DFT results

- TlSO3F (Pnma): hybrid DFT (HSE06) computed smallest direct band-gap energy E_g,dir 6.25 eV, computed band gap in the presence of spin-orbit coupling 5.87 eV, ρ_calc 4.78 g/cm³, energy above the lowest-energy combination of other phases -77 meV/atom
- orthorhombic calcium titanate, (1 0 0) surface: band alignment (HSE06, as a correction to r²SCAN+rVV10) (remark: about 0.3 eV less on a face of like energy) hole barrier height from Si (HSE06, most stable facet) 2.08 eV
- Si2BAs (I-42d): r²SCAN+rVV10 compression modulus 115 GPa
- Rb2Ga2Se3 (C2/m), face: (0 0 1): r²SCAN+rVV10 minimum surface energy among terminations of the (001) plane 0.45 J/m²
- manganese distannide (MnSn2) (I4/mcm), double counting: fixed, kelvin: 600: r²SCAN+DMFT at 600 K with a fixed double counting, paramagnetic energy gap from paramagnetic DMFT 0.0 eV, maximum persistent local moment μ_loc (one Cartesian component, paramagnetic DMFT) 2.83 Bohr magnetons, largest unscreened (instantaneous) local moment along one axis within DMFT 3.18 Bohr magnetons
- SrRh4As12 (Im-3): DFT (r2SCAN) formation energy -0.6 eV atom⁻¹
- CsYZnTe3 (Cmcm), (0 1 0) surface: the study of adsorption in HSE06+D4 (starting from r²SCAN+rVV10's structures) (remark: at this coverage) adsorption energy of hydrogen from HSE06 with the D4 dispersion correction 1.72 eV
- Cu2Te3 (C2/m): optB86b-vdW formation energy 0.0 eV atom⁻¹
- Sc4TcGa (P21/m): DFT (r2SCAN) magnetic moment per atom 0.0 μB per atom
- Li2GeTeO6 (R3): hybrid DFT (HSE06) computed smallest direct band-gap energy E_g,dir 5.47 eV [expt.: band gap 4.65 eV (powder, diffuse reflectance)]
- Ti3Pb (P63/mmc), (21-30) surface: DFT (r2SCAN) workfunction 4.0 eV
- Rb2SnAs2Se6 (P-3): G₀W₀@r²SCAN computed QP gap at the G0W0 level 1.46 eV